Simulation summary

Task: estimate the a search for surface states (r2SCAN) result for RbPbSnTe<sub>2</sub>Cl (Pmn2<sub>1</sub>, orthorhombic).
Answer: calculated extension of empty surface states into the gap from the conduction band edge 0.00 eV, calculated extent of occupied surface states into the band gap 0.00 eV and calculated part of the energy gap E<sub>g</sub> taken up by surface states 0.00 eV

Task: estimate the DFT (r2SCAN) result for Cs<sub>2</sub>Li<sub>7</sub>Pt<sub>14</sub> (P-6, hexagonal).
Answer: magnetic moment 0.0 Bohr magnetons per atom

Q: What does hybrid DFT (HSE06) give for HgUO<sub>4</sub> (Cmmm, orthorhombic)?
A: The calculated minimum direct band gap is 3.71 eV.

Q: What does r2SCAN+rVV10 give for a (101)-oriented KPtH surface (I4/mmm, tetragonal)?
A: The surface energy is 0.2 J/m^2.

Task: estimate the VASP (PBE, half hole) result for H–Si–CH2–Si(O)–OCH3 dimers at −1% strain.
Answer: O 1s CLS 0.33 eV and Si 2p core-level shift of the left atom 0.55 eV

Q: What does DFT (r2SCAN) give for TbNiBC (P4/nmm, tetragonal)?
A: The volume per atom is 12 Å^3/atom.

Task: estimate the DFT (r2SCAN) result for PrBS<sub>3</sub> (Pna2<sub>1</sub>, orthorhombic).
Answer: ΔH<sub>f</sub> -1.5 eV atom⁻¹

Q: What does r2SCAN+U give for ZnMnO3 (R-3)?
A: The theoretical density is 5.72 g/cc and the energy above the lowest-energy combination of other phases is 8 meV atom⁻¹.

Task: estimate the DFT (r2SCAN) result for ThIrSn (P-62m, hexagonal).
Answer: ΔH<sub>f</sub> -1.0 eV atom⁻¹

Task: estimate the DFT (r2SCAN) result for interstitial H (H<sub>i</sub>) in TbSc<sub>2</sub>ZrP<sub>4</sub> (I4/mmm, tetragonal) (remark: 4f moments left out).
Answer: E<sub>b</sub> of one added H atom -1.15 eV, V(host + one H atom) − V(host) 1.7 Å^3 and change in total magnetization of the cell upon insertion of one H atom 0.00 μ_B

Q: What does our DFT code (r2SCAN) give for beryllium-doped GaAs with a dopant concentration of 10^19.3 cm⁻³, grown at 750 °C and anion share 0.6?
A: The log₁₀ of the hole density in cm⁻³ is 19.30, the base-10 logarithm of the compensating charge per cubic centimeter is 13.2, the log10 of the solid solubility limit in atoms/cm³ is 20.64 and the supersaturation (μ − μ<sub>sat</sub>) is -0.656 eV.

Task: estimate the RPBE result for a (101)-oriented Rh<sub>3</sub>SbTe<sub>3</sub> surface (Cm, monoclinic).
Answer: DFT-RPBE adsorption energy E<sub>ads</sub> of O 1.43 eV, RPBE adsorption energy of OH 0.69 eV and RPBE-calculated ΔE<sub>ads</sub>(O) − ΔE<sub>ads</sub>(OH) 0.74 eV

Q: What does DFT (PBE) give for NaLiHf<sub>2</sub>Ge<sub>2</sub> (P-4m2, tetragonal)?
A: The volume per atom is 19 Å^3/atom.

Q: What does vdW-DF-cx give for TiS<sub>3</sub> (P2<sub>1</sub>/m, monoclinic)?
A: The theoretical density is 3.32 g/cc and the energy above the lowest-energy combination of other phases is -53 meV atom⁻¹.
As measured, it has a density of 3.22 g/cm³ (pycnometry).

Task: estimate the r2SCAN+rVV10 result for CsHf<sub>3</sub>Bi<sub>2</sub>Sb<sub>3</sub> (P6<sub>3</sub>/mmc, hexagonal).
Answer: magnetic moment 0.0 Bohr magnetons per atom

Task: estimate the DFT (r2SCAN) result for delta-YH2 (Fm-3m) (no spin).
Answer: volume per atom 12 Å^3/atom
Experiment gives YH2 (Fm-3m) a volume of 11.71 Å³/atom (diffraction).